Computed values

BaSrO₂ [P4/mmm] by DFT (PBE) => calculated E_gap 2.27 eV
MgZnSn₄O₁₀ [Amm2], (001) in-plane biaxial strain of -1% by DFT (PBEsol) (remark: doubtful) => hole conductivity effective mass (directional harmonic mean) 1.524 mₑ
Pb2TiSnO6 [P4mm], +2% biaxial strain in the (001) plane by DFT (PBEsol) => unit-cell parameter a 4.069 Å, lattice parameter c 7.982 Å, density 8.507 g/cm^3, average nearest-neighbor distance ⟨dNN⟩ 2.095 Å, min. O–1NN distance 1.831 Å, distance from oxygen to the furthest atom in its first coordination sphere 2.053 Å
Hf4ZrNbN6 [P3m1], -1.5% biaxial strain in the (0001) plane by PET-OMat-S (machine-learned potential) => E_strain 6.468 meV per atom, mean in-plane stress (negative in compression) -5.994 GPa
SnHfO₃ [R-3], (0001) in-plane biaxial strain of -4.5% by DFT-LDA => hole conductivity effective mass (directional harmonic mean) 0.442 mₑ, E_strain 47.65 meV per atom, mean in-plane stress (negative in compression) -10.75 GPa
TiNb₃Li₄ [Im-3m], (111) in-plane biaxial strain of -3% by DFT (PBE) => volume per atom 14.8 Å^3/atom
Au₂InSnSb₂ [R3m], -1.5% strain applied along the [0001] axis by DFT (PBE) => average Poisson strain 0.688 %
HfTiSi₂O₈ [Pmmm] by DFT (PBEsol) => volume per atom 9.7 Å^3/atom
NbTi₃O₈ [P2/m], (010) biaxial strain, ε∥ = +2%, ε⊥ = 0 by vdW-DF-cx => E_strain 12.76 meV per atom, mean in-plane stress (negative in compression) 8.815 GPa
C₃Si [R3m] by HSE06@PBE => calculated direct band gap 4.231 eV
HfNi₂Si₂ [I4/mmm], (001) in-plane biaxial strain of +2.4% by PBE+SOC => calculated E_gap 0.00 eV
KNaPt₄Se₃S₃ [Cm], (001) in-plane biaxial strain of +0.8% by PET-OMAD-S+D3(BJ) (machine-learned potential) => volume per atom 21.0 Å^3/atom
BaCo₈P₄ [I4/m] by DFT (PBE) => net spin moment 0.00 μB per atom
TiSiO₄ [Cmmm] by DFT-LDA => ΔHf -3.17 eV per atom
NiFe [R-3m] by DFT (PBE) => ΔHf -0.01 eV per atom
corundum-type Ga₂O₃ by r2SCAN meta-GGA => static relative permittivity 14.1; vs observed: Ga2O3 (alpha, corundum, R-3c): static permittivity 12.14 (film, in the basal plane, 300 K, infrared ellipsometry with LST relation)
SrTiO₃ [R3m] by GW (G₀W₀@PBE) => calculated direct band gap 3.823 eV; vs observed: SrTiO3 (cubic perovskite): smallest direct gap 3.75 eV (Γ-Γ)
SnSiO₄ [P2] by DFT-LDA (remark: doubtful: it includes the strain energy of another functional's geometry) => ΔHf -2.33 eV per atom
TaW [Cmmm], +3% strain applied along the [100] axis by r2SCAN meta-GGA => N(E) within ~0.2 eV of EF 0.697 states/eV per atom, average band velocity magnitude at EF 6.601 10⁵ m/s, E_strain 10.44 meV per atom, axial stress under uniaxial loading (tensile positive) 6.870 GPa
CaPbF4 [R-3m], +2% biaxial strain in the (0001) plane, other dimensions held by PET-MAD-S 1.6 (machine-learned potential) => E_strain 6.323 meV per atom, mean in-plane stress (negative in compression) 3.139 GPa
MnCoPd3Fe3 [Pmm2] by SevenNet-l3i5 (machine-learned potential) => volume per atom 13.5 Å^3/atom
MgSc₄CdAl₂ [R-3m], (10-10) in-plane biaxial strain of -2% by DFT-LDA => volume per atom 18.9 Å^3/atom
LiCaPbNbO₆ [F-43m] by revPBE => calculated E_gap 2.19 eV
SnSi₄C₅ [I-4] by PET-OMat-S (machine-learned potential) => second-order elastic constant C44 197.9 GPa, Hill-averaged Poisson ratio 0.174, empirical-model Hv 23.38 GPa, polycrystalline longitudinal elastic wave velocity vl 9.652 km s⁻¹, transverse acoustic velocity vT in polycrystalline form 6.061 km s⁻¹, Debye temperature derived from elastic moduli 881.0 K
4H-GeC, (0001) in-plane biaxial strain of -1% by DFT-LDA => lowest q = 0 optical phonon frequency ν_opt (minus sign if imaginary) 124.6 1/cm
LaPbAlTiO₆ [P4₂/mmc], (001) in-plane biaxial strain of -2% by HSE06 hybrid DFT => calculated direct band gap 3.506 eV
CdZnIn₄O₈ [F-43m] by DFT (PBEsol) => Hill-averaged Poisson ratio 0.343, polycrystalline longitudinal elastic wave velocity vl 5.585 km s⁻¹, transverse acoustic velocity vT in polycrystalline form 2.727 km s⁻¹, Debye temperature derived from elastic moduli 384.4 K
γ-CuTi-type ZrAg, (100) biaxial strain, ε∥ = -1.5%, ε⊥ = 0 by DFT-LDA => calculated E_gap 0.00 eV
GeY₂Sb₂Te₇ [P3m1] by HSE06@PBE => calculated direct band gap 0.836 eV
GeAs₂S₂Te₂ [Imm2] by PET-MAD-S 1.6 (machine-learned potential) => volume per atom 25.3 Å^3/atom
Zn₂PbO₄ [Fd-3m] by SevenNet-0+D3(BJ) (machine-learned potential) (remark: without LO-TO splitting) => ω_max(Γ) 570 1/cm
BaAg₂GeS₄ [I-42m], (001) in-plane biaxial strain of +1% by DFT (PBEsol) => calculated direct band gap 0.893 eV